Calculated properties

At the PBEsol level, Zr2RuN in P63/mmc shows a resistivity at 300 K of 42.0 μΩ cm.
According to PBEsol, AgCuAl$_{3}$ in P3m1, no. 156 has a resistivity at 300 K of 12.1 μΩ cm.
Experiment gives unstrained Ca (Fm-3m) a resistivity of 3.43 μΩ cm (293 K). At the PBEsol level, fcc Ca in Fm$\bar{3}$m, no. 225 (ε$_{biax}$ = -4.5% in the (001) plane, all other strains zero) (remark: doubtful) shows a resistivity at 300 K of 16.2 μΩ cm.
Measurements on unstrained In (I4/mmm) find a resistivity of 8.75 μΩ cm (298 K, high purity). According to PBEsol, In in I4/mmm, no. 139 ((110) in-plane biaxial strain of +0.5%) has a resistivity at 300 K of 7.9 μΩ cm.
According to PBEsol, rock-salt YAs in Fm$\bar{3}$m, no. 225 has a resistivity at 300 K of 20.0 μΩ cm.
According to r2SCAN, TiMoN in P3m1, no. 156 has a resistivity at 300 K of 19.7 μΩ cm.
According to r2SCAN, CuRu$_{3}$ in P4/mmm, no. 123 has a resistivity at 300 K of 20.9 μΩ cm.
At the PBEsol level, L10 PtZn shows a resistivity at 300 K of 3.1 μΩ cm.
According to r2SCAN, MoVN2 in P-6m2 has a resistivity at 300 K of 16.9 μΩ cm.
At the PBEsol level, Cu3Au-type HfRh$_{3}$ shows a resistivity at 300 K of 11.5 μΩ cm.
As measured, WC (P-6m2) has a resistivity of 19.2 μΩ cm (printed as conductivity). According to PBEsol, hexagonal WC in P$\bar{6}$m2, no. 187 has a resistivity at 300 K of 11.2 μΩ cm.
In the lab, unstrained RuAl (Pm-3m) shows a resistivity of 14.3 μΩ cm (polycrystal, 300 K, van der Pauw). At the PBEsol level, RuAl in Pm$\bar{3}$m, no. 221 (at the lattice parameters of RuSi) shows a resistivity at 300 K of 5.4 μΩ cm.
At the PBEsol level, RuIrAgCu in P3m1 shows a resistivity at 300 K of 13.2 μΩ cm.
At the PBEsol level, ZrS in P4/nmm, no. 129 (strained +4.5% in shear between [100] and [001]) shows a resistivity at 300 K of 36.8 μΩ cm.
In experiments on Pt2Si (I4/mmm), the resistivity is 35.2 μΩ cm (film, 295 K, four-point probe). At the r2SCAN level, Pt2Si in I4/mmm (at 1.5 GPa) shows a resistivity at 300 K of 4.1 μΩ cm.
At the PBEsol level, TaWNb$_{2}$ in Fm$\bar{3}$m, no. 225 shows a resistivity at 300 K of 9.1 μΩ cm.
At the PBEsol level, HfRhCoAl in P4mm, no. 99 shows a resistivity at 300 K of 26.1 μΩ cm.
At the PBEsol level, sudburyite (PdSb) in P63/mmc shows a resistivity at 300 K of 14.4 μΩ cm.
Experiment gives unstrained ZrC (Fm-3m) a resistivity of 42 μΩ cm (298 K). According to r2SCAN, rock-salt ZrC in Fm-3m (+1.5% biaxial strain in the (001) plane) has a resistivity at 300 K of 20.4 μΩ cm.
According to PBEsol, rock-salt YS in Fm-3m (+1% uniaxial strain along [110]) has a resistivity at 300 K of 19.9 μΩ cm.
When unstrained Ti (hcp, P63/mmc) is measured, the resistivity is 43.5 μΩ cm (298 K). According to r2SCAN, hexagonal close-packed Ti (ε$_{biax}$ = -2.4% in the (0001) plane, all other strains zero) has a resistivity at 300 K of 40.7 μΩ cm.
According to r2SCAN, D022-TiGa3 in I4/mmm has a resistivity at 300 K of 12.0 μΩ cm.
According to PBEsol, SrAl2Ge2 in P-3m1 (on the lattice of SrAl2Si2) (remark: doubtful) has a resistivity at 300 K of 65.8 μΩ cm.
At the PBEsol level, LaCuSi in P63/mmc shows a resistivity at 300 K of 49.4 μΩ cm.
Experimentally, unstrained Ni3Sn2S2 (R-3m) has a resistivity of 40 μΩ cm (polycrystal, 98% dense, 300 K, Linseis LSR3-800). At the PBEsol level, shandite-type Ni3Sn2S2 in R-3m (+1.5% biaxial strain in the (0001) plane, other dimensions held) shows a resistivity at 300 K of 52.4 μΩ cm.
According to PBEsol, TaTiC$_{2}$ in P4/mmm, no. 123 has a resistivity at 300 K of 13.6 μΩ cm.
In experiments on unstrained NbN (phase not stated), the resistivity is 78 μΩ cm. According to PBEsol, WC-type NbN ((11$\bar{2}$0) in-plane biaxial strain of -1%) (remark: doubtful) has a resistivity at 300 K of 27.6 μΩ cm.
In experiments on Al (Fm-3m), the resistivity is 2.6 μΩ cm (293 K). At the PBEsol level, hcp Al in P6$_{3}$/mmc, no. 194 shows a resistivity at 300 K of 2.7 μΩ cm.
At the PBEsol level, RhPtNiAl$_{3}$ in P4mm, no. 99 (remark: doubtful) shows a resistivity at 300 K of 13.5 μΩ cm.
In the lab, AuIn2 (Fm-3m) shows a resistivity of 6.3 μΩ cm (273 K). According to r2SCAN, blue gold (AuIn$_{2}$) has a resistivity at 300 K of 7.9 μΩ cm.
According to PBEsol, Ti$_{2}$CSn MAX phase in P6$_{3}$/mmc, no. 194 (ε_[0001] = +2%, uniaxial) has a resistivity at 300 K of 14.6 μΩ cm.
In experiments on unstrained Ti2CGe (211 MAX phase, P63/mmc), the resistivity is 30 μΩ cm (300 K). At the PBEsol level, Ti$_{2}$CGe MAX phase in P6$_{3}$/mmc, no. 194 ((0001) in-plane biaxial strain of +3%) shows a resistivity at 300 K of 19.3 μΩ cm.